First-principles data

We ran r2SCAN on NiRhAl2 (Fm-3m, #225) and found that its E_f is -0.86 eV/atom.

We ran r2SCAN on HgCdIn6Ge6Sb2O28 (C2/m) and found that its E_f is -1.71 eV/atom.

When CdZnTe2 (P-4m2, #115) is calculated with HSEsol, the E_f is -0.55 eV/atom.

We ran PBEsol on KHf2Zr2N5 (R-3m, #166) and found that its E_f is -1.65 eV/atom.

We ran r2SCAN on Zr6O2N5 (R-3m, #166) and found that its E_f is -2.27 eV/atom.

Measurements on YRh2 (Fd-3m) find a formation enthalpy of -196.2 kJ/mol (powder, direct synthesis calorimetry at 1473 K). When YRh2 (Fd-3m, #227) is calculated with r2SCAN, the E_f is -0.77 eV/atom.

When Th2Fe2Cl (P63/mmc, #194) is calculated with r2SCAN, the E_f is -0.56 eV/atom.

We ran HSEsol on Cd8Zn23InNTe31 (P1, #1) and found that its E_f is -0.53 eV/atom.

We ran r2SCAN on Gd2Mn2O7 (Ima2, #46) and found that its E_f is -2.82 eV/atom.

When Cs3YRu4Si2P2 (P4/nmm) is calculated with r²SCAN+rVV10, the E_f is -0.74 eV/atom.

When WPt8Cu (I4/mmm, #139) is calculated with r2SCAN, the E_f is -0.17 eV/atom.

We ran HSEsol on YAgBr4 (Cmmm, #65) and found that its E_f is -1.53 eV/atom.

We ran r²SCAN+rVV10 on Mg3CdTe4 (P63/mmc) and found that its E_f is -0.84 eV/atom.

When Zr2SnO2 (I4/mmm, #139) is calculated with r2SCAN, the E_f is -2.35 eV/atom.

When RbSr3Cu12O16 (C2/m, #12) is calculated with HSE06, the E_f is -1.11 eV/atom.

When Na3Li12MgV15SiO48 (P1, #1) (non-spin-polarized) is calculated with r2SCAN, the E_f is -2.56 eV/atom.

We ran r²SCAN+rVV10 on LiZn2InTe4 (P2221) and found that its E_f is -0.63 eV/atom.

We ran r2SCAN on BiInHf2O8 (P2, #3) and found that its E_f is -2.52 eV/atom.

When Lu2Zr11C12 (P-1) is calculated with r2SCAN, the E_f is -0.92 eV/atom.

We ran HSEsol on NaAcMg4Zn12N12 (P3) and found that its E_f is -0.27 eV/atom.

When MnVO2 (R-3m, #166) is calculated with r²SCAN+U, the E_f is -2.05 eV/atom.

When LaNi2 (phase not stated) is measured, the formation enthalpy is -59.9 kJ/mol. When C15 LaNi2 (Fd-3m) is calculated with r2SCAN, the E_f is -0.25 eV/atom.

We ran r2SCAN on SrNb2O4 (Pbcm, #57) (non-spin-polarized) and found that its E_f is -2.87 eV/atom.

When Sc3Zr3Ni2 (Cm, #8) is calculated with r2SCAN, the E_f is -0.23 eV/atom.

When RbPt3In5Ga (R-3m, #166) is calculated with r²SCAN+rVV10, the E_f is -0.52 eV/atom.

We ran r2SCAN on LuHfN2 (R-3m, #166) and found that its E_f is -2.03 eV/atom.

When Zn11SnTe8Se4 (P1, #1) is calculated with r²SCAN+rVV10, the E_f is -0.55 eV/atom.

When CsBaAu3 (Cmcm, #63) is calculated with r2SCAN, the E_f is -0.61 eV/atom.

As measured, NiB (orthorhombic, Cmcm) has a formation enthalpy of -46.4 kJ/mol (298 K). We ran PBEsol on NiB (P63/mmc, #194) and found that its E_f is -0.02 eV/atom.

We ran r2SCAN on Bi2Hf4N3 (P-3m1, #164) and found that its E_f is -1.27 eV/atom.

When Pt5Ag10Sn (R-3m, #166) is calculated with r2SCAN, the E_f is -0.07 eV/atom.

When Mo3Ge2Si4 (Fmmm, #69) is calculated with r2SCAN, the E_f is -0.32 eV/atom.